Computed values

## BeZnSeTe (space group P3m1)
WC results
remark: doubtful
isotropic shear modulus μ (Hill approximation): 28.70 GPa
Young's modulus (Voigt–Reuss–Hill average): 75.07 GPa
C11: 101.1 GPa
C12: 45.97 GPa
C13: 39.72 GPa
C33: 136.6 GPa

## Hf8C3N3 (space group Cm), Cm order with 67% unlike pairs
SevenNet-0 (machine-learned potential) results
isotropic shear modulus μ (Hill approximation): 87.21 GPa
Young's modulus (Voigt–Reuss–Hill average): 229.3 GPa
ΔE relative to the C2/m ordered structure (33% unlike pairs): -26.05 meV per atom
Poisson's ratio (Voigt–Reuss–Hill average): 0.315
longitudinal acoustic velocity (polycrystalline average): 5.008 km s⁻¹
isotropic aggregate VS: 2.604 km s⁻¹

## Hf₂PtCu (space group #123)
SevenNet-l3i5 (machine-learned potential) results
isotropic shear modulus μ (Hill approximation): 31.28 GPa
Young's modulus (Voigt–Reuss–Hill average): 87.77 GPa
C11: 179.3 GPa
C12: 135.0 GPa
C13: 139.8 GPa
C33: 167.4 GPa

## wurtzite boron phosphide
GFN1-xTB (tight binding) results
isotropic shear modulus μ (Hill approximation): 137.0 GPa
Young's modulus (Voigt–Reuss–Hill average): 321.0 GPa
relative energy vs. the P-6m2 polymorph: -498.5 meV per atom
Poisson's ratio (Voigt–Reuss–Hill average): 0.171
theoretical Vickers hardness (Hv, empirical model): 20.69 GPa
experiment: BP (F-43m): shear modulus 136 GPa, Young's modulus 324 GPa, Poisson's ratio 0.19; BP (sphalerite (L.T.), F-43m): microindentation hardness 37 GPa

## ordered Sc₀.₆Ga₀.₂Al₀.₂N (space group #8)
MACE-MPA-0 (machine-learned potential) results
isotropic shear modulus μ (Hill approximation): 114.1 GPa
Young's modulus (Voigt–Reuss–Hill average): 286.6 GPa
Poisson's ratio (Voigt–Reuss–Hill average): 0.256
longitudinal acoustic velocity (polycrystalline average): 8.560 km s⁻¹
isotropic aggregate VS: 4.905 km s⁻¹
θD from the mean sound velocity: 739.5 K

## Sc₂RuBiO₆ (space group #146)
MACE-MPA-0 (machine-learned potential) results
isotropic shear modulus μ (Hill approximation): 41.94 GPa
Young's modulus (Voigt–Reuss–Hill average): 114.2 GPa
C11: 199.2 GPa
C12: 120.0 GPa
C13: 108.0 GPa
C33: 173.8 GPa

## ordered Si₀.₅Ge₀.₅ (space group #8)
r2SCAN meta-GGA results
isotropic shear modulus μ (Hill approximation): 63.17 GPa
Young's modulus (Voigt–Reuss–Hill average): 152.3 GPa
Poisson's ratio (Voigt–Reuss–Hill average): 0.205
theoretical Vickers hardness (Hv, empirical model): 9.539 GPa
longitudinal acoustic velocity (polycrystalline average): 6.605 km s⁻¹

## HfPtSi2 (space group Pmn21)
PET-MAD-S 1.6 (machine-learned potential) results
isotropic shear modulus μ (Hill approximation): 59.73 GPa
Young's modulus (Voigt–Reuss–Hill average): 159.4 GPa

## AlAgCu (space group Imma)
PET-MAD-S 1.6 (machine-learned potential) results
isotropic shear modulus μ (Hill approximation): 34.75 GPa
Young's modulus (Voigt–Reuss–Hill average): 93.26 GPa

## ZrNbCrN₃ (space group #44)
SevenNet-0 (machine-learned potential) results
isotropic shear modulus μ (Hill approximation): 64.21 GPa
Young's modulus (Voigt–Reuss–Hill average): 179.0 GPa
Poisson's ratio (Voigt–Reuss–Hill average): 0.394
longitudinal acoustic velocity (polycrystalline average): 7.211 km s⁻¹
isotropic aggregate VS: 3.016 km s⁻¹
θD from the mean sound velocity: 458.0 K

## 3C-gallium phosphide
DFT (PBE) results
isotropic shear modulus μ (Hill approximation): 49.12 GPa
Young's modulus (Voigt–Reuss–Hill average): 120.3 GPa
C11: 119.0 GPa
C12: 49.53 GPa
C44: 61.93 GPa
experiment: shear modulus 56 GPa (polycrystal, 298 K), Young's modulus 140 GPa, C11 143.9 GPa (zinc blende), C12 62.53 GPa (single crystal, 300 K), C44 70.5 GPa (cubic, single crystal)

## LiBSiSe₄ (space group #82)
SevenNet-l3i5 (machine-learned potential) results
isotropic shear modulus μ (Hill approximation): 17.45 GPa
Young's modulus (Voigt–Reuss–Hill average): 43.86 GPa
C11: 51.02 GPa
C12: 11.32 GPa
C13: 25.07 GPa
C33: 46.94 GPa

## TiNbCr2C2 (space group P4mm)
SevenNet-0 (machine-learned potential) results
isotropic shear modulus μ (Hill approximation): 77.48 GPa
Young's modulus (Voigt–Reuss–Hill average): 211.9 GPa
C11: 342.5 GPa
C12: 261.4 GPa
C13: 194.1 GPa
C33: 417.5 GPa

## Ga₃PAs₂ (space group #156)
PET-OMAD-S (machine-learned potential) results
isotropic shear modulus μ (Hill approximation): 38.57 GPa
Young's modulus (Voigt–Reuss–Hill average): 97.40 GPa
C11: 128.4 GPa
C12: 43.33 GPa
C13: 34.05 GPa
C33: 136.2 GPa

## ordered AlSb₀.₂₅As₀.₇₅ (space group #156)
PET-OMat-S (machine-learned potential) results
isotropic shear modulus μ (Hill approximation): 34.39 GPa
Young's modulus (Voigt–Reuss–Hill average): 86.61 GPa
C11: 107.3 GPa
C12: 38.04 GPa
C13: 30.72 GPa
C33: 126.2 GPa

## ordered Sn₀.₃₇₅Si₀.₁₂₅Ge₀.₅ (space group #215)
PET-OMat-S (machine-learned potential) results
isotropic shear modulus μ (Hill approximation): 30.34 GPa
Young's modulus (Voigt–Reuss–Hill average): 75.82 GPa
C11: 78.64 GPa
C12: 36.34 GPa
C44: 38.64 GPa

## InGaSc2N4 (space group P-42m)
SevenNet-l3i5+D3(BJ) (machine-learned potential) results
isotropic shear modulus μ (Hill approximation): 47.81 GPa
Young's modulus (Voigt–Reuss–Hill average): 129.3 GPa
C11: 183.4 GPa
C12: 129.8 GPa
C13: 125.5 GPa
C33: 185.2 GPa

## SnSe (space group Fm-3m), on the lattice of GeSe
DFT (PBE) results
isotropic shear modulus μ (Hill approximation): 43.09 GPa
Young's modulus (Voigt–Reuss–Hill average): 114.2 GPa
C11: 282.2 GPa
C12: 22.19 GPa
C44: 15.98 GPa
Poisson's ratio (Voigt–Reuss–Hill average): 0.325
experiment: unstrained SnSe (Pnma): Poisson's ratio 0.37 (ultrasonic pulse echo); unstrained SnSe (α, Pnma): shear modulus 16 GPa, Young's modulus 39 GPa

## ordered InP₀.₅Sb₀.₅ (space group #115)
DFT (PBE) results
remark: doubtful
isotropic shear modulus μ (Hill approximation): 22.09 GPa
Young's modulus (Voigt–Reuss–Hill average): 57.09 GPa
C11: 76.85 GPa
C12: 25.39 GPa
C13: 34.70 GPa
C33: 68.07 GPa

## ordered In₀.₅Ga₀.₅YN₂ (space group #6)
MACE-MPA-0 (machine-learned potential) results
isotropic shear modulus μ (Hill approximation): 37.92 GPa
Young's modulus (Voigt–Reuss–Hill average): 101.0 GPa
Poisson's ratio (Voigt–Reuss–Hill average): 0.332
longitudinal acoustic velocity (polycrystalline average): 5.308 km s⁻¹
isotropic aggregate VS: 2.663 km s⁻¹
θD from the mean sound velocity: 351.1 K

## HfTiNbVN₄ (space group #10)
PET-OMat-S (machine-learned potential) results
isotropic shear modulus μ (Hill approximation): 134.4 GPa
Young's modulus (Voigt–Reuss–Hill average): 343.4 GPa
Poisson's ratio (Voigt–Reuss–Hill average): 0.277
longitudinal acoustic velocity (polycrystalline average): 7.175 km s⁻¹
isotropic aggregate VS: 3.983 km s⁻¹
θD from the mean sound velocity: 604.3 K

## In2AlPSb2 (space group Cm)
PET-OMAD-S (machine-learned potential) results
isotropic shear modulus μ (Hill approximation): 21.50 GPa
Young's modulus (Voigt–Reuss–Hill average): 56.61 GPa

## ordered Cd₀.₅Zn₀.₅Se₀.₅Te₀.₂₅S₀.₂₅ (space group #157)
Stillinger-Weber (force field) results
isotropic shear modulus μ (Hill approximation): 32.04 GPa
Young's modulus (Voigt–Reuss–Hill average): 82.49 GPa
max. Γ phonon freq. (computed cell): 411.3 1/cm
total energy with respect to the P3m1-ordered phase: -12.96 meV per atom

## ordered AlTe₀.₂₅Se₀.₅S₀.₂₅ (space group #156)
r²SCAN+D3(BJ) results
isotropic shear modulus μ (Hill approximation): 18.69 GPa
Young's modulus (Voigt–Reuss–Hill average): 46.35 GPa
C11: 97.94 GPa
C12: 25.85 GPa
C13: 8.56 GPa

## diamond-cubic germanium
CHGNet 0.3.0 (machine-learned potential) results
isotropic shear modulus μ (Hill approximation): 4.31 GPa
Young's modulus (Voigt–Reuss–Hill average): 12.60 GPa
C11: 61.11 GPa
C12: 49.94 GPa
C44: 3.62 GPa
Poisson's ratio (Voigt–Reuss–Hill average): 0.461
experiment: shear modulus 54.6 GPa, Young's modulus 133 GPa (polycrystal, 298 K), C11 128.9 GPa (cubic, single crystal), C12 47.9 GPa (diamond, single crystal), C44 68.16 GPa, Poisson's ratio 0.207 (isotropic average of measured elastic constants)

## Pb₄CGe₃ (space group #38)
MACE-MPA-0 (machine-learned potential) results
isotropic shear modulus μ (Hill approximation): 15.70 GPa
Young's modulus (Voigt–Reuss–Hill average): 42.03 GPa

## GaInSb2 (space group Cm)
PET-MAD-S 1.6 (machine-learned potential) results
isotropic shear modulus μ (Hill approximation): 23.49 GPa
Young's modulus (Voigt–Reuss–Hill average): 60.45 GPa

## Mo₇CrN₈ (space group #25)
MACE-MPA-0 (machine-learned potential) results
isotropic shear modulus μ (Hill approximation): 203.1 GPa
Young's modulus (Voigt–Reuss–Hill average): 521.7 GPa
Poisson's ratio (Voigt–Reuss–Hill average): 0.284
longitudinal acoustic velocity (polycrystalline average): 8.704 km s⁻¹
isotropic aggregate VS: 4.778 km s⁻¹
θD from the mean sound velocity: 742.3 K

## Ti4SiAl3 (space group Cmmm)
PET-OMAD-S (machine-learned potential) results
isotropic shear modulus μ (Hill approximation): 64.92 GPa
Young's modulus (Voigt–Reuss–Hill average): 164.4 GPa
Poisson's ratio (Voigt–Reuss–Hill average): 0.266
longitudinal acoustic velocity (polycrystalline average): 7.058 km s⁻¹
isotropic aggregate VS: 3.985 km s⁻¹
θD from the mean sound velocity: 532.0 K

## zinc oxide (space group #136)
rigid-ion Morse (force field) results
isotropic shear modulus μ (Hill approximation): 29.06 GPa
Young's modulus (Voigt–Reuss–Hill average): 81.45 GPa
C11: 141.8 GPa
C12: 121.4 GPa
C13: 132.7 GPa
C33: 236.0 GPa
experiment: ZnO (P63mc): shear modulus 44.3 GPa, Young's modulus 123 GPa

## w-aluminum nitride
CHGNet 0.3.0 (machine-learned potential) results
isotropic shear modulus μ (Hill approximation): 69.96 GPa
Young's modulus (Voigt–Reuss–Hill average): 189.5 GPa
C11: 314.2 GPa
C12: 181.6 GPa
C13: 162.0 GPa
C33: 309.9 GPa
experiment: shear modulus 127 GPa (ceramic), Young's modulus 330 GPa (hexagonal), C11 390 GPa (hexagonal, single crystal, extracted by fitting measured SAW data, surface acoustic wave velocities), C12 149 GPa (wurtzite, 298 K), C13 100 GPa, C33 395 GPa (wurtzite)

## ordered Cd₀.₂Zn₀.₈S (space group #119)
Stillinger-Weber (force field) results
isotropic shear modulus μ (Hill approximation): 26.20 GPa
Young's modulus (Voigt–Reuss–Hill average): 70.43 GPa
C11: 121.0 GPa
C12: 49.10 GPa
C13: 58.21 GPa
C33: 104.3 GPa